Relaxed structures from a DFT study of N on O's site in WO3 (P21/c)

They can include metastable forms and reference structures, such as a clean host or a free molecule. Learned potentials proposed many of the starting structures, and made any amorphous part.

A periodic cell (NO119W40, charge +5), relaxed in r2SCAN with forces of up to 0.14 eV/Å left:
160
Lattice="5.0934 -10.3897 7.7434 -10.3788 -5.1948 -7.7494 5.4774 -10.3897 -7.7316" pbc="T T T"
W -3.499 -14.439 -13.891
O -5.052 -15.316 -13.559
O -4.796 -12.957 -12.569
O -6.622 -11.16 -11.571
O -1.067 -16.621 -11.543
N -4.586 -13.533 -11.469
O -5.194 -13.156 -10.427
O -0.007 -13.233 -9.956
O 0.074 -18.521 -9.935
O -2.56 -17.993 -9.855
W 1.525 -14.206 -9.944
O -2.625 -12.882 -9.934
O -4.832 -15.647 -9.604
O -4.872 -10.648 -9.561
O 0.481 -15.858 -9.467
W -1.1 -21.979 -9.353
W -0.868 -17.068 -9.424
W -1.068 -11.629 -9.381
W -6.485 -11.475 -9.428
O -2.271 -10.28 -9.381
O -2.235 -20.594 -9.324
O -2.137 -15.447 -9.269
W -3.502 -14.36 -9.328
O -7.556 -10.104 -9.236
O 1.447 -19.259 -7.767
O 1.418 -13.988 -7.781
O -6.343 -12.055 -7.773
O -3.835 -8.828 -7.789
O -1 -17.303 -7.69
O -3.795 -13.878 -7.66
O -1.083 -12.072 -7.681
O 4.254 -11.956 -7.652
O -6.299 -6.863 -7.687
O -1.066 -22.419 -7.639
O -7.932 -5.449 -6.162
O 2.648 -21.027 -6.103
W 1.493 -19.644 -6.059
O -2.693 -15.8 -6.08
O 2.598 -15.776 -6.078
W 1.404 -14.366 -6.075
O -2.643 -10.622 -6.103
O 2.683 -10.543 -6.094
W -3.798 -9.236 -6.088
W 1.484 -9.19 -6.077
O -0.011 -20.762 -5.956
O -0.072 -15.425 -5.997
O 5.204 -15.405 -5.968
O -5.347 -10.215 -6.011
O -0.025 -10.213 -6.021
O -5.374 -5.047 -6.007
W -3.832 -14.462 -5.729
W -1.499 -21.91 -5.552
O -2.36 -18.4 -5.616
O 2.94 -18.399 -5.608
O 2.98 -13.175 -5.612
O -7.581 -8.014 -5.61
O -2.291 -8.025 -5.6
O 3.011 -7.968 -5.55
O 2.831 -23.59 -5.466
O 0.335 -18.086 -5.514
W -1.139 -17.05 -5.532
W 4.035 -16.929 -5.525
O -2.312 -13.188 -5.513
O -4.937 -12.803 -5.495
O 0.377 -12.812 -5.502
O 5.658 -12.778 -5.476
W -6.439 -11.772 -5.532
W -1.144 -11.785 -5.51
W 4.131 -11.795 -5.506
O -4.871 -7.653 -5.457
O 0.399 -7.583 -5.506
W -6.373 -6.677 -5.511
W -1.137 -6.627 -5.511
O 1.494 -19.829 -3.916
O -3.809 -14.726 -3.881
O 1.517 -14.62 -3.9
O 6.757 -14.596 -3.884
O -3.745 -9.52 -3.91
O 1.449 -9.439 -3.903
O -3.826 -4.229 -3.914
O 4.033 -21.778 -3.803
O -1.278 -16.625 -3.837
O 3.969 -16.583 -3.814
O -6.567 -11.4 -3.829
O -1.212 -11.375 -3.807
O 3.963 -11.377 -3.801
O -1.269 -6.211 -3.811
W 1.356 -19.418 -2.212
W 6.643 -19.407 -2.194
O -0.169 -18.421 -2.218
O 5.119 -18.392 -2.207
W 1.411 -14.319 -2.183
W 6.618 -14.173 -2.19
O -5.432 -13.222 -2.204
O -0.129 -13.237 -2.216
O 5.144 -13.132 -2.221
O -2.752 -12.854 -2.176
W -3.747 -9.187 -2.195
W 1.335 -8.998 -2.215
O -0.164 -8.006 -2.218
O 2.553 -7.62 -2.185
W 1.265 -3.769 -2.193
O -0.236 -2.783 -2.247
O -2.808 -17.992 -2.114
O 2.518 -18.031 -2.112
O 7.811 -18.017 -2.14
W -3.941 -14.2 -2.112
O 2.53 -12.81 -2.069
O -2.763 -7.671 -2.137
O -2.794 -2.419 -2.107
O 0.276 -15.823 -1.768
O 5.523 -21 -1.689
O -5.021 -15.81 -1.738
O 5.544 -15.781 -1.717
W 3.95 -11.601 -1.687
O -5.02 -10.658 -1.735
O 0.297 -10.623 -1.658
W -1.274 -6.399 -1.655
O 0.264 -5.404 -1.719
O -2.434 -5.026 -1.65
O 8.131 -20.594 -1.608
W -1.27 -16.845 -1.648
W 4.069 -16.847 -1.638
O -2.405 -15.429 -1.606
O 2.882 -15.425 -1.635
W -1.126 -11.736 -1.647
O -2.367 -10.295 -1.639
O 2.851 -10.18 -1.613
O -4.026 -13.924 -0.085
O 6.566 -19.144 -0.032
O 1.252 -14.024 -0.031
O 6.443 -13.881 -0.026
O 4.063 -11.931 0.033
O 1.219 -8.718 -0.04
O -1.28 -6.819 0.048
O 1.182 -3.552 -0.021
O 4.057 -17.221 0.07
O -1.259 -12.135 0.054
O 7.547 -15.736 1.607
O 2.359 -10.561 1.627
O 2.415 -5.388 1.637
O 2.413 -15.825 1.661
W 1.256 -14.459 1.669
W 6.318 -14.139 1.699
O -0.265 -10.235 1.737
W 1.185 -9.044 1.673
W 1.244 -4.001 1.673
O 4.957 -15.33 1.762
O 5.007 -10.148 1.767
O 2.743 -13.182 2.145
O 2.751 -7.993 2.123
O 0.113 -12.863 2.239
O 5.393 -12.666 2.227
W -1.305 -11.769 2.233
W 3.716 -11.671 2.202
O 0.122 -7.597 2.22
O 6.507 -14.562 3.845
O 1.251 -9.427 3.834
O 3.722 -11.312 3.912
W 3.806 -11.591 6.111

A periodic cell (NO47W16, charge +5), relaxed in r2SCAN with forces of up to 0.21 eV/Å left:
64
Lattice="0 -10.3897 0 10.5708 0 0.0118 5.0934 -5.1948 7.7434" pbc="T T T"
O 3.719 -6.912 0.037
O 9.263 -6.837 0.024
O 3.937 -1.645 0.011
O 6.748 -3.44 0.096
O 10.343 -10.215 1.385
W 1.196 -9.171 1.508
O 5.08 -4.934 1.544
O 5.027 -10.296 1.619
W 6.392 -9.13 1.633
W 1.142 -3.939 1.627
O 7.716 -10.553 1.738
O 7.732 -5.352 1.718
O 10.317 -5.092 1.674
O 2.383 -5.473 1.775
O 2.419 -10.428 1.87
W 6.714 -3.919 2.045
O 10.652 -2.414 2.018
O 7.964 -7.954 2.142
O 5.197 -7.675 2.06
O 2.71 -2.792 2.123
W 3.906 -11.834 2.202
W 9.177 -11.616 2.171
O 10.748 -7.734 2.224
W 9.202 -6.652 2.185
W 4.026 -6.218 2.192
O 5.426 -2.455 2.205
O 8.065 -2.76 2.396
O 2.569 -8.002 2.931
O 6.413 -9.393 3.777
O 6.406 -4.387 3.84
O 11.703 -4.169 3.793
O 3.884 -11.456 3.904
O 9.362 -11.221 3.851
O 9.187 -6.272 3.886
O 4.119 -5.941 3.916
N 12.642 -8.331 4.048
O 12.94 -7.686 5.093
O 7.583 -12.845 5.364
W 6.412 -9.003 5.481
O 4.902 -7.942 5.516
O 7.644 -7.677 5.517
W 11.702 -3.804 5.5
O 4.964 -13.249 5.603
O 10.165 -13.175 5.573
O 12.878 -12.823 5.556
O 10.35 -8.078 5.559
W 6.54 -3.926 5.614
O 13.188 -10.199 5.925
O 7.94 -5.079 5.945
O 13.165 -5.111 5.936
W 14.479 -11.739 6.043
O 5.288 -10.58 6
O 7.91 -10.285 5.953
W 9.203 -6.552 6.042
O 10.583 -5.409 6.028
W 8.961 -11.732 6.095
W 14.488 -6.343 6.073
W 11.647 -9.251 6.202
O 5.371 -5.345 6.324
O 10.601 -10.672 6.359
O 6.635 -13.828 7.627
O 11.653 -14.009 7.67
O 6.398 -8.865 7.652
O 14.18 -6.884 7.708

A periodic cell (NO119W40, charge +5), relaxed in r2SCAN with forces of up to 0.17 eV/Å left:
160
Lattice="5.0934 -10.3897 7.7434 -10.3788 -5.1948 -7.7494 5.4774 -10.3897 -7.7316" pbc="T T T"
W -3.813 -14.362 -13.882
O -6.25 -11.35 -11.579
O -0.919 -16.617 -11.534
N -2.822 -13.447 -11.497
O -2.53 -12.842 -10.427
O -2.616 -17.964 -9.981
O -5.125 -13.239 -9.959
W 1.546 -14.185 -9.948
O 0.009 -13.145 -9.933
O 0.031 -18.371 -9.766
O -2.302 -15.334 -9.656
O -2.219 -10.264 -9.56
O -7.495 -10.237 -9.465
W -1.076 -21.922 -9.376
O -2.228 -20.544 -9.412
W -1.039 -16.844 -9.433
O 0.37 -15.721 -9.362
W -6.309 -11.591 -9.416
W -0.906 -11.506 -9.416
O -4.793 -10.604 -9.406
W -3.905 -14.429 -9.33
O -4.891 -15.869 -9.235
O 0.545 -10.525 -9.236
O 1.65 -19.242 -7.761
O 1.538 -13.969 -7.784
O -1.202 -12.016 -7.758
O -3.634 -8.765 -7.801
O -1.143 -22.404 -7.686
O -1.288 -17.122 -7.718
O -3.719 -13.881 -7.666
O -6.377 -12.012 -7.71
O 4.074 -12.035 -7.687
O -6.625 -6.77 -7.674
O -0.028 -20.624 -6.103
W 1.461 -19.607 -6.058
O -0.119 -15.395 -6.114
O 5.204 -15.399 -6.089
W 1.41 -14.41 -6.093
O -0.085 -10.185 -6.124
O 5.144 -10.193 -6.15
O -5.325 -10.105 -6.104
W 1.43 -9.196 -6.078
W -3.7 -9.082 -6.086
O 2.584 -15.793 -6.011
O -2.672 -10.561 -5.997
O 2.589 -10.594 -6.02
O 2.613 -21.076 -5.915
O -2.714 -15.775 -5.947
O 0.367 -18.003 -5.677
W -3.884 -14.435 -5.737
O -4.966 -7.572 -5.665
O -8.042 -5.204 -5.725
O 0.363 -12.79 -5.621
O 5.6 -12.788 -5.593
O 0.351 -7.582 -5.563
O 0.38 -23.219 -5.525
W -1.242 -22.134 -5.535
O -2.334 -18.372 -5.535
O 2.984 -18.409 -5.505
W -1.137 -16.993 -5.544
W 4.11 -16.986 -5.51
O -2.328 -13.177 -5.517
O 2.922 -13.226 -5.452
O -4.904 -12.739 -5.544
W -1.156 -11.794 -5.532
W 4.046 -11.847 -5.506
W -6.304 -11.559 -5.544
O 2.963 -7.978 -5.49
O -7.674 -7.929 -5.523
O -2.323 -7.932 -5.512
W -6.471 -6.587 -5.52
W -1.104 -6.507 -5.524
O 2.833 -23.522 -4.838
O 1.323 -19.767 -3.93
O -3.979 -14.66 -3.885
O 1.254 -14.68 -3.908
O 6.631 -14.61 -3.908
O -3.966 -9.364 -3.92
O 1.354 -9.425 -3.913
O -3.968 -4.236 -3.912
O 4.369 -21.531 -3.805
O -1.144 -16.625 -3.834
O 4.107 -16.556 -3.813
O -1.138 -11.402 -3.824
O 4.094 -11.367 -3.807
O -6.4 -11.263 -3.821
O -1.155 -6.13 -3.818
O 2.588 -7.637 -2.258
W 1.362 -19.38 -2.216
W 6.696 -19.309 -2.192
O -2.794 -18.043 -2.22
O 2.531 -18.004 -2.222
O 7.827 -17.918 -2.243
W 1.193 -14.417 -2.181
W 6.607 -14.165 -2.215
O 5.075 -13.18 -2.161
O -2.803 -12.805 -2.208
O 2.39 -12.838 -2.213
W -3.886 -9.043 -2.205
W 1.386 -8.975 -2.219
O -2.764 -7.613 -2.229
W 1.27 -3.895 -2.205
O -0.171 -2.807 -2.168
O -2.772 -2.414 -2.232
O -0.175 -18.41 -2.071
O 5.141 -18.365 -2.131
W -3.956 -14.159 -2.113
O -5.468 -13.193 -2.132
O -0.22 -13.23 -2.106
O -0.149 -7.99 -2.134
O -2.425 -15.407 -1.783
O -2.41 -10.221 -1.793
O 8.175 -20.56 -1.697
W -1.418 -16.909 -1.659
W 4.036 -16.782 -1.651
O 2.84 -15.389 -1.737
W 3.749 -11.797 -1.679
O 2.849 -10.223 -1.694
O -2.459 -5.036 -1.715
O 0.218 -15.874 -1.642
O -5.018 -15.794 -1.617
O 5.535 -15.758 -1.636
W -1.2 -11.61 -1.636
O -5.006 -10.583 -1.649
O 0.266 -10.58 -1.592
W -1.297 -6.437 -1.647
O 0.251 -5.416 -1.635
O -3.866 -13.943 -0.076
O 1.343 -3.589 -0.05
O 6.685 -19.095 -0.014
O 1.314 -13.996 -0.04
O 6.627 -13.922 -0.038
O 3.797 -12.104 0.046
O 1.465 -8.645 -0.033
O 3.914 -17.183 0.052
O -1.411 -11.978 0.078
O -1.38 -6.841 0.05
O -0.332 -15.392 1.626
O 5.023 -15.367 1.643
O -0.18 -10.07 1.604
O 2.391 -15.755 1.739
O 7.711 -15.75 1.728
W 1.192 -14.409 1.66
W 6.529 -14.3 1.661
O 2.431 -10.53 1.707
O 5.01 -10.173 1.661
W 1.502 -8.946 1.686
O 2.434 -5.364 1.726
W 1.225 -3.992 1.653
O 0.046 -12.807 2.126
O 5.407 -12.778 2.135
W 3.837 -11.797 2.219
W -1.129 -11.428 2.192
O 2.87 -7.908 2.228
O 0.191 -7.565 2.166
O 2.675 -13.155 2.268
O 6.431 -14.645 3.827
O 1.22 -9.37 3.839
O 3.899 -11.358 3.916
W 3.827 -11.586 6.096

A periodic cell (NO47W16, charge +5), relaxed in r2SCAN with forces of up to 0.35 eV/Å left:
64
Lattice="0 -10.3897 0 10.5708 0 0.0118 5.0934 -5.1948 7.7434" pbc="T T T"
O 9.414 -1.562 0.061
O 3.941 -1.454 0.067
O 6.404 -3.195 0.242
W 1.152 -8.652 1.443
O 7.666 -5.279 1.485
O 7.999 -10.43 1.579
O 5.211 -10.28 1.619
W 6.704 -9.145 1.572
O 2.404 -5.526 1.634
W 1.39 -3.978 1.595
O 11.072 -10.257 1.673
O 4.969 -5.048 1.713
O 10.356 -4.994 1.712
W 6.435 -4.075 2.011
O 2.833 -2.732 2.005
W 4.154 -11.791 2.116
O 2.808 -8.332 2.15
O 8.03 -7.816 2.05
O 5.411 -7.657 2.095
O 10.76 -2.463 2.097
W 9.233 -1.484 2.098
W 3.912 -6.693 2.156
W 9.117 -6.331 2.172
O 10.645 -7.533 2.329
O 8.064 -2.775 2.279
O 5.514 -2.425 2.58
O 3.689 -11.126 3.663
O 6.63 -9.366 3.718
O 11.943 -11.595 3.797
O 9.37 -11.228 3.785
O 6.564 -4.413 3.806
O 11.908 -4.199 3.753
O 3.803 -6.335 3.851
O 8.979 -6.003 3.87
N 11.359 -10.673 3.995
O 4.954 -13.004 5.285
O 7.675 -12.78 5.328
W 6.391 -14.01 5.527
O 10.332 -13.084 5.486
W 6.575 -9.181 5.45
O 5.038 -7.904 5.532
O 10.245 -7.928 5.53
W 11.852 -4.013 5.491
O 12.965 -12.812 5.566
O 7.647 -7.581 5.59
O 5.247 -10.477 5.814
O 12.903 -7.584 5.765
O 7.954 -10.28 5.917
O 10.548 -5.325 5.893
W 9.263 -11.728 6.05
W 14.253 -11.522 6.003
O 13.073 -10.131 5.995
W 4.031 -6.497 6.042
O 5.316 -5.221 6.016
O 13.253 -5.069 5.957
W 8.933 -6.314 6.058
O 7.867 -4.897 6.145
O 10.592 -10.47 6.247
W 11.641 -8.758 6.243
O 6.281 -13.508 7.457
O 11.729 -13.983 7.613
O 6.444 -8.876 7.629
O 9.02 -12.139 7.732
O 14.416 -11.888 7.699

A periodic cell (NO119W40, charge +5), relaxed in r2SCAN with forces of up to 0.21 eV/Å left:
160
Lattice="5.0934 -10.3897 7.7434 -10.3788 -5.1948 -7.7494 5.4774 -10.3897 -7.7316" pbc="T T T"
O -4.359 -15.379 -13.64
O -3.517 -16.841 -11.657
O -1.008 -16.582 -11.634
O -6.41 -11.274 -11.57
N -4.095 -15.899 -11.505
W 1.572 -14.203 -9.967
O 0.06 -13.19 -9.954
O 0.08 -18.373 -9.938
O -2.519 -18.085 -9.859
O -5.187 -13.262 -9.946
O -2.558 -12.875 -9.912
O -2.297 -15.448 -9.53
O -4.818 -10.628 -9.461
W -1.083 -21.983 -9.38
O -2.256 -20.629 -9.356
W -1.03 -16.839 -9.428
O 0.427 -15.761 -9.441
W -6.353 -11.609 -9.404
W -1.017 -11.62 -9.396
O -2.226 -10.271 -9.442
O -7.513 -10.24 -9.393
O -4.82 -15.788 -9.334
W -3.718 -14.115 -9.327
O 1.549 -19.231 -7.784
O 1.528 -13.983 -7.776
O -3.727 -8.816 -7.77
O -1.096 -22.447 -7.681
O -1.105 -17.184 -7.713
O -1.063 -12.075 -7.694
O -6.341 -12.043 -7.699
O 4.236 -11.964 -7.654
O -6.407 -6.751 -7.66
O -3.733 -13.761 -7.602
W 1.428 -24.168 -6.201
O 2.558 -21.13 -6.051
O -0.114 -20.55 -6.082
W 1.463 -19.657 -6.087
O -2.693 -15.812 -6.068
O 2.622 -15.811 -6.07
O -0.094 -15.414 -6.096
W 1.41 -14.445 -6.091
O -2.589 -10.677 -6.119
O 2.807 -10.498 -6.1
O 0.045 -10.254 -6.09
W -3.675 -9.269 -6.084
W 1.488 -9.179 -6.097
O -5.444 -5.008 -6.104
O 5.252 -15.431 -6.042
O -5.284 -10.204 -6.037
W -3.842 -14.49 -5.749
O -7.591 -7.888 -5.684
O -2.314 -18.412 -5.614
O 2.992 -18.446 -5.577
O 0.398 -18.011 -5.575
O 5.642 -12.808 -5.607
W 4.085 -11.863 -5.61
O -2.245 -8.056 -5.577
O 0.403 -7.595 -5.577
W -6.227 -6.709 -5.577
O 3.034 -23.823 -5.483
O 0.325 -22.996 -5.466
W -1.406 -21.982 -5.542
W -1.123 -17.055 -5.547
W 4.081 -17.004 -5.544
O -2.264 -13.226 -5.456
O 2.99 -13.212 -5.459
O 0.443 -12.833 -5.536
W -1.091 -11.857 -5.522
W -6.349 -11.703 -5.532
O 2.977 -7.956 -5.515
W -1.123 -6.602 -5.546
O -4.912 -12.807 -5.439
O -4.773 -7.663 -5.436
O 1.405 -19.824 -3.934
O -3.863 -14.782 -3.913
O 1.416 -14.678 -3.935
O 6.757 -14.579 -3.936
O 4.232 -11.251 -3.908
O -3.812 -9.497 -3.925
O 1.441 -9.456 -3.941
O -3.864 -4.249 -3.938
O 4.086 -21.801 -3.847
O -1.218 -16.615 -3.847
O 4.042 -16.594 -3.845
O -6.537 -11.325 -3.838
O -1.116 -11.343 -3.845
O -1.215 -6.201 -3.849
O -2.712 -12.829 -2.367
O -5.42 -13.176 -2.3
W 1.361 -19.432 -2.223
W 6.657 -19.395 -2.22
O 5.15 -18.389 -2.2
O -2.73 -18.03 -2.158
O 2.548 -18.05 -2.175
O 7.846 -18.023 -2.191
W 1.372 -14.245 -2.237
W 6.626 -14.239 -2.217
W -3.913 -14.134 -2.175
O -0.121 -13.202 -2.21
O 5.162 -13.157 -2.244
O 2.568 -12.841 -2.239
W -3.891 -9.049 -2.228
W 1.37 -9.014 -2.247
O -0.126 -8.005 -2.22
O -2.72 -7.671 -2.204
O 2.576 -7.659 -2.199
W 1.351 -3.817 -2.214
O -0.132 -2.765 -2.197
O -2.718 -2.444 -2.16
O -0.136 -18.397 -2.135
O 5.566 -20.983 -1.675
O 8.161 -20.617 -1.664
W -1.263 -16.804 -1.666
W 4.022 -16.831 -1.666
O 0.265 -15.801 -1.712
O 5.543 -15.796 -1.737
O -5.012 -15.743 -1.673
O -2.416 -15.405 -1.688
O 2.865 -15.434 -1.685
W -1.194 -11.617 -1.677
O -5.034 -10.603 -1.701
O -2.41 -10.274 -1.702
O 2.868 -10.246 -1.688
W -1.247 -6.424 -1.667
O 0.263 -5.404 -1.732
O -2.434 -5.064 -1.687
W 4 -11.64 -1.646
O 0.292 -10.596 -1.642
O -3.925 -13.65 -0.23
O 6.645 -19.144 -0.05
O 6.492 -13.932 -0.05
O 1.287 -3.609 -0.071
O 4.008 -17.217 0.045
O 1.329 -14.004 -0.046
O -1.332 -12.086 0.02
O 3.943 -12.05 0.05
O 1.334 -8.744 -0.04
O -1.275 -6.845 0.038
W 1.243 -14.441 1.648
W 1.265 -4.024 1.633
O 2.375 -15.846 1.679
O 7.587 -15.748 1.665
O 4.964 -15.345 1.706
W 6.389 -14.219 1.667
O 2.385 -10.605 1.674
O -0.254 -10.204 1.716
O 5.011 -10.171 1.681
W 1.348 -9.025 1.678
O 2.478 -5.369 1.663
O 2.816 -7.988 2.144
O 2.765 -13.231 2.194
O 0.171 -12.834 2.158
O 5.432 -12.702 2.175
W 3.779 -11.751 2.209
W -1.214 -11.672 2.166
O 0.18 -7.615 2.183
O 6.507 -14.579 3.813
O 1.257 -9.432 3.809
O 3.836 -11.345 3.913
W 3.869 -11.581 6.079

A periodic cell (NO47W16, charge +6, atomic moments summing to 0.8 μB), relaxed in r2SCAN with forces of up to 0.23 eV/Å left:
64
Lattice="0 -10.3897 0 10.5708 0 0.0118 5.0934 -5.1948 7.7434" pbc="T T T"
O 9.49 -6.918 0.065
O 6.545 -3.378 0.139
O 9.246 -1.524 0.066
O 2.447 -10.57 1.367
W 1.317 -9.214 1.512
O 7.626 -5.345 1.523
W 6.594 -9.236 1.635
W 1.295 -4.06 1.622
O 5.059 -10.23 1.712
O 2.512 -5.404 1.728
O 7.779 -10.605 1.777
O 10.424 -10.195 1.827
O 10.416 -5.204 1.778
O 5.03 -4.984 1.806
O 5.44 -7.628 2.009
O 2.793 -2.765 1.994
O 10.762 -2.473 2.04
O 8.089 -7.978 2.067
W 6.386 -3.878 2.074
W 3.855 -11.711 2.16
O 2.663 -8.041 2.22
W 3.927 -6.667 2.197
W 8.926 -6.369 2.161
O 8.093 -2.852 2.218
W 9.242 -1.468 2.186
O 5.451 -2.36 2.387
O 10.679 -7.84 2.878
O 3.631 -11.308 3.833
O 6.507 -9.3 3.766
O 11.849 -4.061 3.774
O 9.283 -11.499 3.923
O 3.949 -6.327 3.906
O 8.854 -6.043 3.88
O 6.633 -4.368 3.87
N 10.939 -8.373 3.99
O 10.349 -7.98 5.035
O 4.935 -13.255 5.405
W 6.453 -9.058 5.495
W 11.779 -3.88 5.522
O 10.26 -13.155 5.634
O 7.63 -12.838 5.559
O 4.93 -8.027 5.63
O 7.663 -7.641 5.62
O 12.88 -7.647 5.615
W 6.487 -3.8 5.617
O 12.904 -12.77 5.676
O 10.611 -5.411 5.795
O 5.323 -10.652 5.865
O 7.939 -10.269 5.899
O 13.267 -5.048 5.895
W 9.197 -11.587 6.025
O 10.66 -10.422 5.966
W 9.017 -6.33 6.035
W 14.488 -11.791 6.1
W 14.483 -6.436 6.073
O 5.401 -5.412 6.068
W 11.979 -9.075 6.235
O 7.948 -4.946 6.309
O 13.328 -10.201 6.358
O 11.738 -14.172 7.637
O 6.221 -13.807 7.63
O 6.388 -8.981 7.639
O 9.079 -11.911 7.746
O 9.297 -6.862 7.675

A periodic cell (NO119W40, charge +6, atomic moments summing to 0.8 μB), relaxed in r2SCAN with forces of up to 0.28 eV/Å left:
160
Lattice="5.0934 -10.3897 7.7434 -10.3788 -5.1948 -7.7494 5.4774 -10.3897 -7.7316" pbc="T T T"
W -3.499 -14.422 -13.901
O -5.063 -15.311 -13.579
O -4.791 -12.96 -12.582
O -6.616 -11.158 -11.588
O -1.107 -16.646 -11.54
N -4.575 -13.536 -11.485
O -5.183 -13.161 -10.442
W 1.528 -14.187 -9.964
O -0.008 -13.225 -9.966
O 0.07 -18.518 -9.933
O -2.622 -12.872 -9.949
O -2.567 -17.988 -9.796
O -4.809 -15.649 -9.629
O -4.865 -10.647 -9.581
O 0.482 -15.852 -9.52
W -1.094 -21.976 -9.358
W -0.865 -17.062 -9.443
W -1.066 -11.616 -9.394
W -6.489 -11.472 -9.444
O -2.269 -10.268 -9.403
O -2.232 -20.591 -9.337
O -2.127 -15.428 -9.261
W -3.49 -14.344 -9.336
O -7.553 -10.095 -9.261
O 1.442 -19.247 -7.772
O 1.4 -14.004 -7.795
O -6.344 -12.037 -7.785
O -3.847 -8.838 -7.801
O -0.963 -17.259 -7.689
O -3.799 -13.868 -7.666
O -1.099 -12.061 -7.695
O 4.257 -11.937 -7.674
O -6.281 -6.826 -7.693
O -1.062 -22.414 -7.642
O -7.94 -5.439 -6.176
O 2.639 -21.024 -6.115
W 1.48 -19.656 -6.068
O -2.695 -15.783 -6.09
O 2.582 -15.774 -6.082
W 1.426 -14.306 -6.077
O -2.662 -10.623 -6.1
O 2.67 -10.545 -6.099
W -3.817 -9.229 -6.096
W 1.472 -9.192 -6.086
O -0.023 -20.744 -5.972
O -0.071 -15.402 -5.955
O -5.363 -10.203 -6.017
O -0.044 -10.199 -6.037
O -5.383 -5.03 -5.977
O 5.192 -15.38 -5.944
O -2.349 -18.383 -5.696
W -3.842 -14.453 -5.746
O 2.987 -13.171 -5.661
O -7.584 -8.009 -5.657
W -1.517 -21.913 -5.569
O 2.949 -18.399 -5.629
W -1.102 -17.004 -5.56
O -2.297 -8.026 -5.638
O 3.003 -7.97 -5.555
O 2.837 -23.582 -5.486
O 0.341 -18.064 -5.511
W 3.996 -16.914 -5.534
O -2.303 -13.187 -5.522
O -4.931 -12.786 -5.503
O 0.381 -12.787 -5.533
O 5.663 -12.768 -5.506
W -6.445 -11.769 -5.538
W -1.166 -11.77 -5.522
W 4.152 -11.766 -5.532
O -4.88 -7.642 -5.466
O 0.391 -7.578 -5.512
W -6.383 -6.67 -5.521
W -1.144 -6.628 -5.53
O 1.494 -19.807 -3.928
O -3.81 -14.699 -3.892
O 1.537 -14.578 -3.911
O 6.786 -14.557 -3.897
O -3.745 -9.496 -3.913
O 1.438 -9.432 -3.917
O -3.805 -4.198 -3.934
O 4.039 -21.775 -3.816
O -1.32 -16.654 -3.845
O 3.948 -16.594 -3.816
O -6.579 -11.39 -3.838
O -1.211 -11.366 -3.817
O 3.971 -11.388 -3.823
O -1.307 -6.227 -3.824
O -0.235 -2.774 -2.265
W 1.339 -19.422 -2.219
W 6.641 -19.394 -2.2
O -0.177 -18.415 -2.221
O 5.105 -18.389 -2.203
W 1.434 -14.279 -2.193
W 6.61 -14.181 -2.195
O -5.436 -13.21 -2.209
O -0.133 -13.232 -2.224
O 5.143 -13.131 -2.232
O -2.756 -12.831 -2.182
W -3.744 -9.187 -2.193
W 1.331 -8.99 -2.228
O -0.163 -7.996 -2.225
O 2.561 -7.617 -2.2
W 1.264 -3.747 -2.198
O -2.817 -17.969 -2.104
O 2.51 -18.022 -2.088
O 7.801 -17.999 -2.137
W -3.937 -14.184 -2.13
O 2.536 -12.789 -2.071
O -2.766 -7.656 -2.129
O -2.8 -2.401 -2.103
O -5.018 -15.798 -1.756
O 0.279 -15.813 -1.81
O 5.544 -15.781 -1.763
O 0.265 -5.399 -1.813
O 5.529 -20.993 -1.696
W -1.251 -16.814 -1.655
W 4.049 -16.85 -1.656
W -1.121 -11.731 -1.658
W 3.98 -11.573 -1.696
O -5.013 -10.65 -1.738
O 0.304 -10.618 -1.67
W -1.287 -6.389 -1.676
O -2.435 -5.01 -1.659
O 8.135 -20.571 -1.625
O -2.404 -15.409 -1.619
O 2.883 -15.411 -1.647
O -2.359 -10.276 -1.648
O 2.867 -10.169 -1.645
O 1.235 -14.033 -0.05
O -4.028 -13.91 -0.092
O 1.219 -8.71 -0.054
O 1.155 -3.581 -0.056
O 6.562 -19.141 -0.04
O 6.41 -13.925 -0.034
O -1.26 -12.117 0.043
O 4.077 -11.899 0.023
O -1.253 -6.774 0.036
O 4.075 -17.177 0.067
O 2.404 -15.827 1.641
O 7.531 -15.743 1.598
O 2.343 -10.551 1.626
O 2.404 -5.391 1.625
W 1.255 -14.455 1.657
W 6.32 -14.112 1.709
O -0.273 -10.213 1.726
W 1.163 -9.005 1.664
W 1.235 -4.005 1.653
O 4.952 -15.321 1.811
O 4.998 -10.137 1.767
O 2.747 -13.182 2.106
O 2.757 -7.992 2.108
O 0.119 -12.849 2.218
O 5.391 -12.651 2.205
W -1.295 -11.757 2.219
W 3.689 -11.652 2.182
O 0.124 -7.567 2.197
O 6.56 -14.499 3.813
O 1.241 -9.4 3.825
O 3.707 -11.318 3.899
W 3.807 -11.567 6.09
